pyroxmangite (MnSiO3) (space group P-1), neutral Mn-site vacancy (V_Mn), Wyckoff position 2i (0.04, 0.07, 0.1), Mn-rich limit
functional: r2SCAN+U
defect formation energy: 4.13 eV

galena (PbS) (space group Fm-3m), Fe on Pb's site
functional: r2SCAN+rVV10 with HSE06 band edges
number of unpaired electrons per defect of charge +1: 5
number of unpaired electrons per defect of charge 0: 4

double perovskite La2ZnPtO6, Pt-site vacancy (V_Pt), under the most favorable growth conditions for the defect
functional: r2SCAN with HSE06 band edges
remark: further charges may be stable
defect formation energy of the +2 charge state for EF at the valence band edge: 4.86 eV
defect formation energy of the +1 charge state for EF at the valence band edge: 5.21 eV
defect formation energy of the 0 charge state for EF at the valence band edge: 5.48 eV
defect formation energy of the -2 charge state for EF at the valence band edge: 7.15 eV
defect formation energy of the -3 charge state for EF at the valence band edge: 7.87 eV
defect formation energy of the -4 charge state for EF at the valence band edge: 8.75 eV

(10-1) triclinic C30H28Co2N6O10 surface (space group P-1), top layer H (out of C3H3), then O (out of CNO), a half-occupied layer of H, H, O, H (out of CH), N (out of CNO), O (out of C2O), CoH (out of CoHN2), CH (out of C3H3), C2O (out of C2H3O), 2 C, CH (out of CH2) and C, from the bulk band edges
functional: r2SCAN+rVV10
ionization potential (IP): 4.39 eV

Au2RuF8 (space group P-1)
functional: r2SCAN+rVV10
exfoliation energy per unit area: 21.7 meV Å⁻²
E_exf per atom: 82 meV per atom
single-layer ionisation potential: 7.15 eV
electron affinity of the monolayer: 6.91 eV

monoclinic Ca2Ta2O7 (space group C2/m), substitutional W on the Ta site (W_Ta)
functional: r2SCAN with HSE06 band edges
number of unpaired electrons per defect of charge +1: 0.00
number of unpaired electrons per defect of charge 0: 1
number of unpaired electrons per defect of charge -1: 0.00
number of unpaired electrons per defect of charge -2: 1

X1-Y2SiO5, substitutional Fe on the Y site (Fe_Y), at (0.03, 0.13, 0.23) on a 4e lattice site
functional: r2SCAN with HSE06 band edges
emission FWHM at 300 K for hole capture in charge state -1: 0.66 eV

(001) CaFe2O4-type BaLa2O4 surface, top layer O, then O and Ba
functional: r2SCAN meta-GGA
surface formation energy: 0.68 J m⁻²

GaAs, excess electron self-trapped as a small polaron
functional: r2SCAN meta-GGA
remark: no self-trapped carrier was found
polaron stabilization energy: 0.00 eV

normal spinel ZnFe2O4
functional: r2SCAN+U
magnetization M: 0.00 μB per atom

Ba9Ge4O (space group I4/m), (100) surface, ending in Ge over Ba
functional: r2SCAN meta-GGA
vacuum work function: 2.55 eV

triclinic Sr6YMn(BO3)6 (space group P-1), neutral Sr-site vacancy (V_Sr), Wyckoff position 2i (0.27, 0.65, 0.16), Sr-rich limit
functional: r2SCAN+U
defect formation energy: 7.82 eV

AlSb (space group F-43m), Te on Sb's site
functional: r2SCAN+rVV10 with HSE06 band edges
remark: further charges may be stable
charge-state transition level (+1/−1) referenced to the VBM: 1.64 eV
charge-state transition level (+1/−1) under the CBM: 0.12 eV

(0001) rhombohedral Hf5CN4 surface (space group R-3m), top layer a half-occupied layer of Hf, then N, Hf, N and Hf
functional: r2SCAN meta-GGA
vacuum work function: 4.23 eV

trigonal ordered Cd0.2Zn0.8S (space group P3m1), substitutional Li on the Zn site (Li_Zn), growth environment in which the defect forms most readily, lattice site 1b (1/3, 2/3, 0.1)
functional: r2SCAN with HSE06 band edges
remark: further charges may be stable
formation energy (EF = Eg/2): -0.23 eV

(010) orthorhombic Cu2CdSiSe4 surface (space group Pmn2_1), top layer 2 Se, then 2 Cu, from the bulk band edges
functional: r2SCAN meta-GGA
ionization potential (IP): 4.98 eV

(10-10) trigonal Zr6CO surface (space group P-31c), top layer a half-occupied layer of Zr4O2, then Zr4C
functional: r2SCAN meta-GGA
vacuum work function: 3.26 eV

CsHg5Cl11 (space group C2/m), (11-1) surface, ending in half a plane of CsCl2 over Cl
functional: r2SCAN+rVV10
isotropic surface stress f (tensile positive): 0.1 N/m

monoclinic HfO2 (space group P21/c), Mg on Hf's site next to Mg on Hf's site
functional: HSE06 hybrid DFT
remark: Mg_Hf–Mg_Hf(-4) may not be converged
complex binding energy (EF = Ev + Eg/2, energy released on pairing): -0.71 eV
complex binding energy (n-type limit, EF = Ec, energy released on pairing): -0.71 eV

(001) monoclinic Ni4Au2Si7 surface (space group C2/m), top layer a half-occupied layer of Si, then Au
functional: r2SCAN meta-GGA
isotropic surface stress f (tensile positive): 0.5 N/m

trigonal Cr2Te3 (space group P-31c)
functional: r2SCAN meta-GGA
E_form: -0.46 eV per atom

KCu4AsS4 (space group P21), Co on As's site
functional: HSE06 hybrid DFT
charge-state transition level (0/−1) referenced to the VBM: 0.54 eV
charge-state transition level (0/−1) under the CBM: 1.71 eV
charge-state transition level (−1/−2) referenced to the VBM: 2.22 eV
charge-state transition level (−1/−2) under the CBM: 0.03 eV

tetragonal SrTiO3, Ru diffusing interstitially, q = +4, unpaired electrons: 2
functional: r2SCAN meta-GGA
remark: The search reached its limit of time before it had tried every likely hop, so a lower path is likelier than usual; The test that the top is a first-order saddle didn't settle
migration barrier for 3D percolation: 0.53 eV

X1-Lu2SiO5
functional: r2SCAN meta-GGA
V/N: 12.1 A^3/atom
lab value: volume 12.04 Å³/atom (diffraction)